Computed values

Crystal & Space group & Case & Theory & Remark & Result & measured \\
\hline
Ga2AlP2As & P3m1, trigonal & +3.6% biaxial strain in the (0001) plane & HSE06 & - & computed band gap 1.61 eV & - \\
La2Ni4ZnGe3 & P-4m2, tetragonal & on the lattice of La2Rh4ZnGe3 & TPSS & - & density of states within about 0.2 eV of the Fermi level 0.748 states/eV per atom & - \\
InGa2N2Sb & Cm & - & PBEsol & - & volume 18.9 Å³/atom & - \\
ordered Ga0.5Al0.5BP2 & Amm2, orthorhombic & - & rSCAN & doubtful & mean electron mass 0.45 m_e & - \\
V7Rh & Im-3m & - & r²SCAN & - & density of states within about 0.2 eV of the Fermi level 1.204 states/eV per atom & - \\
Ni2CuIn & I4/mmm & - & PBEsol & without LO-TO splitting & top optical phonon 253 cm-1 & - \\
SrHfO3 (strontium hafnate) & C2/m, monoclinic & - & r2SCAN+D3(BJ) & - & energy of formation -3.56 eV/atom & SrHfO3 (Pnma): formation enthalpy = -1784 kJ/mol (298 K, Kubaschewski's thermochemical tables) \\
NbSi2C3 & P3m1, trigonal & - & PBEsol & - & lowest optical phonon at the zone centre (negative if imaginary) 72.76 cm⁻¹ & - \\
Si7C & P-4m2, tetragonal & - & HSE06 & doubtful & computed band gap 0.31 eV & - \\
ordered Mg0.25Cd0.75O & P-43m, cubic & - & r²SCAN & - & computed band gap 0.86 eV & - \\
ordered AlP0.25As0.75 & C2/m, monoclinic & - & r2SCAN+SOC & - & volume 17.6 Å³/atom & - \\
NbTe & P63/mmc & - & r²SCAN & - & volume 21.7 Å³/atom & - \\
Y3ZnAl3Si2 & P-62m, hexagonal & - & PET-OMat-S (machine-learned potential) & - & lowest optical phonon at the zone centre (negative if imaginary) 111.6 cm⁻¹ & - \\
Rh10SnPb & C2/m, monoclinic & - & r²SCAN & without LO-TO splitting & top optical phonon 224 cm-1 & - \\
anatase TiO2 & I41/amd & -0.8% biaxial strain in the (001) plane & Buckingham (force field) & - & energy relative to the unstrained cell 1.964 meV/atom; mean in-plane stress, positive in tension -3.502 GPa & - \\
ZrNbP2 & R3m, rhombohedral & - & PBEsol & - & elastic Debye temperature 472.6 K & - \\
Na4OCl2 & I4/mmm, tetragonal & - & SevenNet-l3i5 (machine-learned potential) & - & volume 20.6 Å³/atom & - \\
Cu2TlAlS4 & I-4, tetragonal & - & HSE06 & - & volume 20.5 Å³/atom & - \\
rhombohedral BiFeO3 & R3c & -2% biaxial strain in the (0001) plane & HSE06 & - & volume 12.2 Å³/atom & unstrained BiFeO3 (R3c): volume = 12.36 Å³/atom (296 K, diffraction) \\
CaMgLi & I4mm, tetragonal & - & PBEsol & - & elastic constant C13 17.46 GPa; elastic constant C33 32.03 GPa; elastic constant C44 17.26 GPa; Drude plasma energy (mean over directions) 4.649 eV; Drude plasma energy (in the basal plane) 4.790 eV; Drude plasma energy (along c) 4.353 eV & - \\
Ru2Pt3 & R-3m, rhombohedral & +0.8% biaxial strain in the (0001) plane & HSE06 & - & computed band gap 0.00 eV & - \\
Ti2TaAl & Fm-3m, cubic & - & MS-B86bl & - & density of states within about 0.2 eV of the Fermi level 1.007 states/eV per atom; mean Fermi velocity 3.201 10⁵ m/s & - \\
KNaLi2Be4Sb2P2 & Cm & - & HSE06 & doubtful: it includes the strain energy of another functional's geometry & energy of mixing from KNaLi2Be4P4 and KNaLi2Be4Sb4 in the C2/m structure 29.67 meV/atom & - \\
NH4At & Imm2, orthorhombic & -1% biaxial strain in the (001) plane & r²SCAN & - & energy relative to the unstrained cell 0.218 meV/atom; mean in-plane stress, positive in tension -0.206 GPa & - \\